First-principles data

formula & symmetry & case & method & remark & result & observed \\
\hline
LuMnO3 & P63cm & - & PBE+U & - & elastic constant C33 311 GPa; elastic constant C44 93.3 GPa; elastic constant C66 53.0 GPa & - \\
cesium silver bismuth bromide double perovskite & - & - & DFT (LDA) & the highest polar mode's & TO phonon at Γ 163 cm⁻¹ & - \\
trigonal tellurium & P3$_1$21, No. 152 & - & PBE0 & - & calculated band gap 1.73 eV & band gap 0.33 eV (0 K) \\
Tl4CdI6 & P4/mnc & - & DFT-r2SCAN & - & volume 38.6 Å³ per atom & volume 37.16 Å³/atom (293 K, diffraction) \\
C14 Laves phase NbFe2 & P63/mmc & - & rVV10 & - & magnetic moment 0.14 μB per atom & - \\
triclinic copper tungstate & P$\bar{1}$, No. 2 & - & HSE06+D3 & - & volume 10.9 Å³ per atom & volume 11.10 Å³/atom (diffraction) \\
ThOTe & P4/nmm & - & vdW-DF2 & it relaxed far from the starting structure & volume 26.6 Å³ per atom & volume 21.47 Å³/atom (diffraction) \\
CsGdHgSe$_3$ & Cmcm, No. 63 & - & DFT-r2SCAN & - & lattice constant a 4.312 Å; lattice constant b 16.141 Å; lattice constant c 11.199 Å & a = 4.276, b = 15.877, c = 11.114 Å (153 K, diffraction, on the paper's own axes) \\
Bi$_2$Ge$_3$O$_9$ & P6$_3$/m, No. 176 & - & optB88-vdW & - & calculated least direct gap 2.95 eV & - \\
double perovskite cesium sodium bismuth chloride & - & - & DFT-PBE & - & volume 33.8 Å³ per atom & volume 31.87 Å³/atom (298 K, diffraction) \\
La$_{10}$OSe$_{14}$ & I4$_1$/acd, No. 142 & on the r2SCAN+rVV10 structure & B3LYP & - & calculated band gap 2.78 eV & - \\
wurtzite copper hydride & - & - & DFT (LDA) & - & elastic constant C33 187 GPa; elastic constant C44 39.1 GPa; elastic constant C66 34.2 GPa & - \\